[r2SCAN] Mg4Si3GeN8 (space group P1), +1.2% uniaxial strain along [010]: static k value = 8.5
[r2SCAN] Co2AgAl (space group P3m1, No. 156), uniaxial strain ε = +2% along [1-100]: lowest optical phonon frequency at Γ (imaginary shown as negative) = 66.68 cm^-1
[r2SCAN+D4] MgSiO3 post-perovskite, uniaxial strain ε = +1% along [010]: volume = 8.1 Å³ per atom; vs experiment: unstrained MgSiO3 (Pbca): volume 10.39 Å³/atom (diffraction)
[PBEsol] V6WO12 (space group R-3, No. 148), in the unit cell of In6WO12 (remark: doubtful: this method may have relaxed the cell to another structure than the given one): calculated electronic band gap = 0.00 eV
[r2SCAN] ZrIrP (space group F-43m): calculated direct gap E_g,dir = 1.174 eV
[PET-OMat-S (machine-learned potential)] TiMnSn2O8 (space group Immm): bulk modulus K = 177 GPa
[rev-vdW-DF2] MoTiSiGe3 (space group C2, No. 5): DOS within ~0.2 eV of E_F = 0.440 states/eV per atom
[PBEsol] ZnZr2Sn (space group I4/mmm) (remark: without LO-TO splitting): ω_max(Γ) = 219 cm^-1
[HSE06] KInC2O6 (space group R-3, No. 148), +0.8% (0001) biaxial strain: calculated electronic band gap = 5.34 eV
[PBEsol] Hf2V3Co (space group R-3m, No. 166): resistivity–mean free path product in the basal plane = 21.71 10⁻¹⁶ Ω m², c-axis resistivity–mean free path product = 15.10 10⁻¹⁶ Ω m², VRH Poisson's ratio = 0.342, aggregate compressional wave velocity V_P = 5.003 km/s, S-wave velocity of the polycrystalline material = 2.453 km/s, θ_D from elastic constants = 332.1 K
[PBEsol] RbLiHfF6 (space group P312, No. 149) (remark: doubtful): harmonic mean of the directional hole effective masses = 5.897 m_0
[PBEsol] K2Li4AsSb (space group Pmm2, No. 25): S-wave velocity of the polycrystalline material = 2.208 km/s, θ_D from elastic constants = 249.7 K
[r2SCAN+SOC] BaAgAuTe2 (space group Cmme, No. 67): volume = 30.5 Å³ per atom
[r2SCAN] Pt2Al (space group I4/mmm, No. 139): electron-phonon resistivity at 300 K = 4.9 μΩ cm
[DD-RSH-CAM+SOC] Ca3Te2Se (space group Immm, No. 71): calculated electronic band gap = 2.57 eV
[r2SCAN] AlB3N4 (space group P-43m, No. 215), at a pressure of 8 GPa: lowest optical phonon frequency at Γ (imaginary shown as negative) = 475.5 cm^-1, directionally averaged lattice thermal conductivity κ_L at 300 K = 167.3 W/mK, mean phonon thermal conductivity κ_ph at 300 K, excluding phonon-isotope scattering = 177.8 W/mK
[BEEF-vdW] Ti3N4 (space group R-3m, No. 166), in the unit cell of Zr3N4: lowest optical phonon frequency at Γ (imaginary shown as negative) = -334.5 cm^-1
[GAM] AuAgIn3Sn (space group Pmm2, No. 25), at a pressure of 1.5 GPa: volume = 26.5 Å³ per atom
[PBEsol] CaBiS2Cl (space group C2/m) (remark: without LO-TO splitting): ω_max(Γ) = 299 cm^-1
[HSE06] W2MoSnC4 (space group P3m1, No. 156): bulk modulus K = 204 GPa
[HSE06] PtAgZn6 (space group P-6m2): DOS within ~0.2 eV of E_F = 0.234 states/eV per atom
[PBEsol] SrMg3Cd2 (space group P6/mmm, No. 191): DOS within ~0.2 eV of E_F = 0.532 states/eV per atom, shear modulus (VRH average) = 19.45 GPa, VRH-averaged elastic modulus E = 49.70 GPa, C11 = 54.28 GPa, C12 = 27.84 GPa, C13 = 22.99 GPa
[PBEsol] Zr2CO (space group R3m), on the lattice of Ti2CO: resistivity–mean free path product in the basal plane = 18.46 10⁻¹⁶ Ω m², c-axis resistivity–mean free path product = 29.83 10⁻¹⁶ Ω m²
[AK13] LuSc2InN4 (space group I4/mmm, No. 139): calculated direct gap E_g,dir = 1.230 eV
[GAM] 2H delafossite AgAlO2, +1.5% (11-20) biaxial strain: volume = 12.0 Å³ per atom; vs experiment: unstrained AgAlO2 (P63/mmc): volume 11.09 Å³/atom (diffraction)
[BEEF-vdW] In2Te (space group P-3m1, No. 164): ΔE_f = -0.24 eV atom⁻¹; vs experiment: In2Te (phase not stated): formation enthalpy -19.1 kcal/mol (298 K)
[HSE06] Na2AcYTeS3 (space group Pm, No. 6) (remark: doubtful: it includes the strain energy of another functional's geometry): ΔH_mix relative to Na2AcYS4 (P2/m) and Na2AcYTe4 (P2/m) = 9.508 meV per atom
[vdW-DF-cx] ZrNb2C (space group Cmmm, No. 65) (remark: doubtful: it includes the strain energy of another functional's geometry): ΔE_f = -0.43 eV atom⁻¹
[HSE06] Mo2ZnC (space group P-6m2, No. 187): lowest optical phonon frequency at Γ (imaginary shown as negative) = 108.2 cm^-1
[r2SCAN] CuIn (space group P63/mmc, No. 194), +3% [1-100] uniaxial strain, lateral dimensions fixed: lowest optical phonon frequency at Γ (imaginary shown as negative) = 94.35 cm^-1
[PBEsol] Mg2Pb3 (space group R-3m, No. 166), applied [0001]–[11-20] shear of +1.2% (remark: without LO-TO splitting): ω_max(Γ) = 202 cm^-1
[AM05] beta-HfMo2O8, uniaxial strain ε = -3% along [100]: calculated direct gap E_g,dir = 3.063 eV